DFT results

Q: What does PBEsol give for AlB5P5As [Pm] (+2% uniaxial strain along [010])?
A: The volume per atom is 13.3 Å³ per atom.

Task: estimate the HSE06 result for Ga5Al3Sb7As [Pm].
Answer: density 4.975 g/cm3, mean distance to the closest neighbouring atom 2.614 angstrom, a-axis lattice constant 10.55 angstrom, b-axis lattice constant 4.311 angstrom, unit-cell parameter c 10.56 angstrom and β (conventional cell) 109.4 °

Task: estimate the optB88-vdW result for Fr2NaGaF6 [Fm-3m, #225].
Answer: volume per atom 17.2 Å³ per atom

Task: estimate the SCAN result for antifluorite K2Te (+1.5% [001] uniaxial strain).
Answer: E(ε) − E(0) 0.302 meV atom⁻¹ and tension-positive uniaxial stress 0.259 GPa

Q: What does r2SCAN give for KInO2 [P-3m1]?
A: The ΔHf is -1.79 eV per atom.

Q: What does HSE06 give for Cs2RbKS2 [P-4m2, #115]?
A: The computed E_gap is 2.84 eV.

Task: estimate the LDA result for AlZn3GaSe6 [R3m, #160] (remark: doubtful: it includes the strain energy of another functional's geometry).
Answer: ΔHf -0.62 eV per atom

Q: What does vdW-DF3-opt1 give for N [C2221] (at 3 GPa)?
A: The volume per atom is 14.6 Å³ per atom.

Task: estimate the AM05 result for ZrSiC2 [P3m1] (-1.2% biaxial strain in the (0001) plane).
Answer: computed E_gap 0.60 eV

Q: What does PBEsol give for AlB2-type ZrB2?
A: The phonon contribution to the basal-plane electrical resistivity at 300 K is 4.502 μΩ-cm, the electron-phonon coupling constant λ is 0.114 and the electron mean free path λ (300 K) is 50.39 nm.
Measurements on ZrB2 (P6/mmm) find a resistivity of 10 μΩ cm (AlB2-type hexagonal, ceramic, 300 K, four-probe ac resistivity).

Q: What does PET-OMat-S (machine-learned potential) give for Mg3Ti2Ru [P4/mmm, #123]?
A: The volume per atom is 18.9 Å³ per atom.

Q: What does r2SCAN give for CaCdVO4 [Cm, #8]?
A: The volume per atom is 13.6 Å³ per atom.

Q: What does HISS+SOC give for VPt2 [I4/mmm]?
A: The density of states within about 0.2 eV of the Fermi energy is 0.458 states/eV per atom and the average vF is 4.468 10⁵ m/s.

Task: estimate the AM05 result for HfWSi2C4 [P3m1, #156].
Answer: ΔHf 0.14 eV per atom

Q: What does HSE06+D3(BJ) give for NbSnSSe3 [P3m1]?
A: The volume per atom is 21.7 Å³ per atom.

Q: What does AM05 give for Cs2SnH6 [Fm-3m, #225] (remark: doubtful: it includes the strain energy of another functional's geometry)?
A: The ΔHf is -0.15 eV per atom.

Q: What does HSE06 give for Al2CS [P-4m2]?
A: The computed E_gap is 1.20 eV.

Q: What does PBEsol give for YGaAl2 [P4/mmm]?
A: The lowest optical-branch frequency at the BZ center (negative for an imaginary mode) is 105.5 1/cm, the phonon contribution to the basal-plane electrical resistivity at 300 K is 11.83 μΩ-cm, the c-axis electron-phonon resistivity at 300 K is 10.75 μΩ-cm, the electron-phonon coupling constant λ is 0.396 and the electron mean free path λ (300 K) is 11.17 nm.

Task: estimate the HSE06+BSE result for Cs2ZrF6 [P-3m1, #164].
Answer: Eb^exc of the direct-exciton ground state 3.415 eV, excitation energy of the lowest-lying bright excitonic state 6.713 eV and 589 nm refractive index with excitonic contributions included 1.618

Q: What does PBEsol give for AuCuGa2O4 [P-6m2, #187]?
A: The ΔHf is -1.30 eV per atom.

Task: estimate the SCAN result for Ta2GaB [P63/mmc].
Answer: volume per atom 14.6 Å³ per atom

Task: estimate the HSE06 result for SrPdCuGe2 [I-4m2, #119] (pressure: 4 GPa).
Answer: lowest optical-branch frequency at the BZ center (negative for an imaginary mode) 52.50 1/cm

Q: What does SevenNet-0 (machine-learned potential) give for Nb3W3Mo3Mn2Fe [Imm2, #44]?
A: The isotropic aggregate VS is 1.831 km/s and the Debye characteristic temperature from elastic data is 249.0 K.

Task: estimate the SevenNet-0 (machine-learned potential) result for TiGaSi [Cmcm, #63] ((001) in-plane biaxial strain of -2.4%) (remark: without LO-TO splitting).
Answer: maximum zone-center phonon frequency (no LO-TO splitting) 304 1/cm

Q: What does evGW@r2SCAN give for CsInS2 [C2/c] (on the lattice of CsGaS2)?
A: The computed E_gap is 4.76 eV.

Task: estimate the DD-r2SCANH result for InGa2Al3As6 [P3m1, #156].
Answer: computed E_gap 1.51 eV

Task: estimate the PET-MAD-S 1.6 (machine-learned potential) result for Ag2CdSnS3Se [Cm, #8].
Answer: G_Hill 12.86 GPa, Young's modulus (Voigt–Reuss–Hill average) 35.61 GPa, νH 0.384, longitudinal wave speed cL in a polycrystal 3.659 km/s, isotropic aggregate VS 1.589 km/s and Debye characteristic temperature from elastic data 181.9 K

Task: estimate the r2SCAN result for InAl2P2Sb [Cm, #8] (remark: doubtful).
Answer: harmonic average of the effective mass of holes over crystal directions 0.247 m_0

Task: estimate the AM05 result for Ti2GaN [R-3m] (+1.5% shear strain between [1-100] and [0001]).
Answer: density of states within about 0.2 eV of the Fermi energy 0.419 states/eV per atom, average vF 3.351 10⁵ m/s, E(ε) − E(0) 0.923 meV atom⁻¹ and shear stress 1.579 GPa

Q: What does OFR2 give for V2Fe [Cmcm] (on the lattice of Ti2Fe) (remark: doubtful)?
A: The total magnetic moment per atom is 0.12 μB per atom.

Q: What does HISS give for Al5P2Sb3 [I-4m2]?
A: The computed E_gap is 1.62 eV.

Task: estimate the PBEsol result for Hf3NbC4 [Pmmm].
Answer: density of states within about 0.2 eV of the Fermi energy 0.221 states/eV per atom, G_Hill 203.9 GPa, Young's modulus (Voigt–Reuss–Hill average) 489.6 GPa, νH 0.201, longitudinal wave speed cL in a polycrystal 6.785 km/s and isotropic aggregate VS 4.151 km/s